At the PBE level, Al3PAs2 in I-4m2 shows an elastic stiffness coefficient c$_{13}$ of 52.86 GPa, an elastic stiffness coefficient c$_{33}$ of 110.1 GPa and an elastic stiffness coefficient c$_{44}$ of 53.95 GPa.

At the PBE+D3(BJ) level, InGaS$_2$ in P$\bar{6}$m2, no. 187 shows an elastic stiffness coefficient c$_{13}$ of 12.17 GPa, an elastic stiffness coefficient c$_{33}$ of 40.15 GPa and an elastic stiffness coefficient c$_{44}$ of 9.82 GPa.

At the PBE+D3(BJ) level, Al4TeSe2S in P3m1 (on the lattice of Ga4TeSe2S) shows an elastic stiffness coefficient c$_{13}$ of 14.47 GPa, an elastic stiffness coefficient c$_{33}$ of 47.32 GPa, an elastic stiffness coefficient c$_{44}$ of 12.70 GPa and a Poisson's ratio (Hill) of 0.249.

At the PBE+D3(BJ) level, InGaSSe in P$\bar{6}$m2, no. 187 shows an elastic stiffness coefficient c$_{13}$ of 12.38 GPa, an elastic stiffness coefficient c$_{33}$ of 34.22 GPa, an elastic stiffness coefficient c$_{44}$ of 8.66 GPa and a Poisson's ratio (Hill) of 0.269.

At the PBEsol level, SrCa$_2$F$_6$ in P$\bar{3}$m1, no. 164 shows an elastic stiffness coefficient c$_{13}$ of 59.62 GPa, an elastic stiffness coefficient c$_{33}$ of 126.0 GPa, an elastic stiffness coefficient c$_{44}$ of 45.34 GPa, a Poisson's ratio (Hill) of 0.299, a v$_L$ (polycrystal) of 5.973 km s⁻¹ and a polycrystalline transverse sound velocity of 3.200 km s⁻¹.

At the PBEsol level, Al2CS in R3m shows an elastic stiffness coefficient c$_{13}$ of 34.18 GPa, an elastic stiffness coefficient c$_{33}$ of 169.6 GPa and an elastic stiffness coefficient c$_{44}$ of 43.77 GPa.

At the PBE level, MoAlN2 in P3m1 shows an elastic stiffness coefficient c$_{13}$ of 164.6 GPa, an elastic stiffness coefficient c$_{33}$ of 478.3 GPa, an elastic stiffness coefficient c$_{44}$ of 62.86 GPa, a direction-averaged Drude plasma frequency of 3.498 eV, an unscreened plasma energy in the basal plane of 3.496 eV and an intraband plasma frequency ω$_p$ (E ∥ c) of 3.502 eV.

According to r²SCAN, GeCuPF in P4/mmm (on the lattice of SnCuPF) has an elastic stiffness coefficient c$_{13}$ of 30.27 GPa, an elastic stiffness coefficient c$_{33}$ of 235.1 GPa, an elastic stiffness coefficient c$_{44}$ of 30.03 GPa, a Poisson's ratio (Hill) of 0.193, a v$_L$ (polycrystal) of 4.189 km s⁻¹ and a polycrystalline transverse sound velocity of 2.585 km s⁻¹.

According to PBE+D3(BJ), WMoSe$_2$Te$_2$ in P$\bar{6}$m2, no. 187 has an elastic stiffness coefficient c$_{13}$ of 15.12 GPa, an elastic stiffness coefficient c$_{33}$ of 70.91 GPa, an elastic stiffness coefficient c$_{44}$ of 27.44 GPa and a Poisson's ratio (Hill) of 0.183.

According to PBEsol, ScInN$_2$ in R$\bar{3}$m, no. 166 has an elastic stiffness coefficient c$_{13}$ of 100.1 GPa, an elastic stiffness coefficient c$_{33}$ of 375.4 GPa and an elastic stiffness coefficient c$_{44}$ of 103.7 GPa.

According to rev-vdW-DF2, NbSe$_2$ (niobium(IV) selenide) in P$\bar{3}$m1, no. 164 (cell parameters taken from NbS$_2$) has an elastic stiffness coefficient c$_{13}$ of 57.08 GPa, an elastic stiffness coefficient c$_{33}$ of 153.1 GPa, an elastic stiffness coefficient c$_{44}$ of 54.50 GPa and a Poisson's ratio (Hill) of 0.253.

According to PBEsol, In$_5$AlP$_6$ in P$\bar{4}$m2, no. 115 has an elastic stiffness coefficient c$_{13}$ of 54.91 GPa, an elastic stiffness coefficient c$_{33}$ of 97.73 GPa, an elastic stiffness coefficient c$_{44}$ of 45.18 GPa, a Poisson's ratio (Hill) of 0.290, an empirical Vickers hardness estimate of 5.149 GPa and a v$_L$ (polycrystal) of 5.090 km s⁻¹.

At the PBEsol level, ω-zirconium in P6/mmm, no. 191 shows an elastic stiffness coefficient c$_{13}$ of 51.48 GPa, an elastic stiffness coefficient c$_{33}$ of 204.8 GPa, an elastic stiffness coefficient c$_{44}$ of 29.81 GPa, a Poisson's ratio (Hill) of 0.316, a v$_L$ (polycrystal) of 4.865 km s⁻¹ and a polycrystalline transverse sound velocity of 2.526 km s⁻¹. Measurements on Zr (P6/mmm) find a Poisson's ratio of 0.311 (ultrasonic velocities), a longitudinal speed of sound of 4.996 km/s (polycrystal, ultrasonic interferometry at about 7-11 GPa) and a transverse speed of sound of 2.616 km/s (polycrystal, ultrasonic interferometry at about 7-11 GPa).

At the PBE level, Sc$_2$GaN$_3$ in P$\bar{3}$m1, no. 164 (cell parameters taken from Sc$_2$AlN$_3$) shows an elastic stiffness coefficient c$_{13}$ of 115.4 GPa, an elastic stiffness coefficient c$_{33}$ of 456.1 GPa, an elastic stiffness coefficient c$_{44}$ of 102.5 GPa, a Poisson's ratio (Hill) of 0.272, a v$_L$ (polycrystal) of 8.721 km s⁻¹ and a polycrystalline transverse sound velocity of 4.884 km s⁻¹.

At the PBE level, HfSiC$_2$ in P6$_3$mc, no. 186 shows an elastic stiffness coefficient c$_{13}$ of 92.36 GPa, an elastic stiffness coefficient c$_{33}$ of 357.9 GPa, an elastic stiffness coefficient c$_{44}$ of 9.38 GPa and a Poisson's ratio (Hill) of 0.397.

According to PBE, ZrTaSi$_2$ in R$\bar{3}$m, no. 166 has an elastic stiffness coefficient c$_{13}$ of 117.0 GPa, an elastic stiffness coefficient c$_{33}$ of 169.1 GPa, an elastic stiffness coefficient c$_{44}$ of 102.7 GPa, a direction-averaged Drude plasma frequency of 4.333 eV, an unscreened plasma energy in the basal plane of 4.359 eV and an intraband plasma frequency ω$_p$ (E ∥ c) of 4.280 eV.

According to r²SCAN, InGaAlP3 in P3m1 has an elastic stiffness coefficient c$_{13}$ of 41.47 GPa, an elastic stiffness coefficient c$_{33}$ of 166.5 GPa and an elastic stiffness coefficient c$_{44}$ of 40.24 GPa.

According to PBE, ZnSiN$_2$ (zinc silicon nitride) in P3m1, no. 156 has an elastic stiffness coefficient c$_{13}$ of 76.12 GPa, an elastic stiffness coefficient c$_{33}$ of 370.3 GPa and an elastic stiffness coefficient c$_{44}$ of 63.38 GPa.

According to LDA, ScAlO3 in R3c has an elastic stiffness coefficient c$_{13}$ of 100.3 GPa, an elastic stiffness coefficient c$_{33}$ of 254.2 GPa, an elastic stiffness coefficient c$_{44}$ of 111.4 GPa, a Poisson's ratio (Hill) of 0.264, a v$_L$ (polycrystal) of 8.992 km s⁻¹ and a polycrystalline transverse sound velocity of 5.090 km s⁻¹. When ScAlO3 (perovskite, Pnma) is measured, the longitudinal speed of sound is 10.08 km/s (isotropic aggregate value) and the transverse speed of sound is 5.72 km/s (isotropic aggregate).

At the PBE level, Al2MoO6 in P42/mnm shows an elastic stiffness coefficient c$_{13}$ of 126.2 GPa, an elastic stiffness coefficient c$_{33}$ of 467.1 GPa, an elastic stiffness coefficient c$_{44}$ of 127.0 GPa, a Poisson's ratio (Hill) of 0.253, a v$_L$ (polycrystal) of 8.980 km s⁻¹ and a polycrystalline transverse sound velocity of 5.163 km s⁻¹.

At the LDA level, ZrSSe in P3m1 shows an elastic stiffness coefficient c$_{13}$ of 12.77 GPa, an elastic stiffness coefficient c$_{33}$ of 54.22 GPa, an elastic stiffness coefficient c$_{44}$ of 16.68 GPa and a Poisson's ratio (Hill) of 0.215.

According to PBE, ScLuAl2O6 in P-3m1 has an elastic stiffness coefficient c$_{13}$ of 143.3 GPa, an elastic stiffness coefficient c$_{33}$ of 288.7 GPa, an elastic stiffness coefficient c$_{44}$ of 132.2 GPa, a Poisson's ratio (Hill) of 0.281, a v$_L$ (polycrystal) of 7.556 km s⁻¹ and a polycrystalline transverse sound velocity of 4.167 km s⁻¹.

At the PBE+D3(BJ) level, Mg$_2$Cl$_3$Br in P3m1, no. 156 shows an elastic stiffness coefficient c$_{13}$ of 7.11 GPa, an elastic stiffness coefficient c$_{33}$ of 23.08 GPa and an elastic stiffness coefficient c$_{44}$ of 5.30 GPa.

At the PBE level, NbGe$_2$ (niobium digermanide) in I4/mmm, no. 139 shows an elastic stiffness coefficient c$_{13}$ of 69.16 GPa, an elastic stiffness coefficient c$_{33}$ of 301.5 GPa and an elastic stiffness coefficient c$_{44}$ of 143.8 GPa.